First-principles data

Crystal; Space group; Method; Result; measured
MnHg; P4/mmm; r²SCAN; average volume per atom 18 Å3/atom; volume = 17.91 Å³/atom (diffraction)
rhombohedral NaSbSe2; R-3m; r2SCAN+rVV10; formation energy per atom -0.7 eV/atom; -
rhombohedral MgTiH6; R-3m; GGA-PBE; formation energy per atom 0.0 eV/atom; -
tetragonal CsTa(BO3)2; I4_1/amd; r²SCAN; formation energy per atom -2.7 eV/atom; -
Na2AgFeCl6; P21/c; r2SCAN+U+rVV10; average volume per atom 22 Å3/atom; -
orthorhombic SrLuCuSe3; Cmcm; HSE; average volume per atom 24 Å3/atom; -
tetragonal Ti3ReCu; I4mm; r²SCAN; "shear modulus of elasticity 61.4 GPa; Young's modulus E 163 GPa"; -
RbMnCl4; R-3; r2SCAN+U; average volume per atom 28 Å3/atom; -
monoclinic Zn2NiMn3O8; C2/m; HSE; bandgap calculated with the HSE06 hybrid functional 1.41 eV; -
rhombohedral Zr7H8; R-3m; r²SCAN; total magnetic moment per atom 0.0 μB/atom; -
Cu2MgBr4; I-42m; r2SCAN+rVV10; formation energy per atom -0.9 eV/atom; -
LiPb2O2Cl; Cm; LDA; total magnetic moment per atom 0.0 μB/atom; -
rhombohedral sodium lutetium sulfide (NaLuS2); R-3m; rev-vdW-DF2; average volume per atom 21 Å3/atom; volume = 21.49 Å³/atom (293 K, diffraction)
hexagonal LiSrP; P6_3/mmc; r2SCANh; average volume per atom 22 Å3/atom; -
matlockite-type barium hydride bromide; -; GGA-PBE; "mass density 4.68 g/cm3; E_compound − E_competing phases -34 meV per atom; cohesive energy 3.29 eV/atom"; density = 4.69 g/cm³ (PbFCl type)
rhombohedral Cs2Pb(SeO3)2; R-3m; HSE; formation energy per atom -1.3 eV/atom; -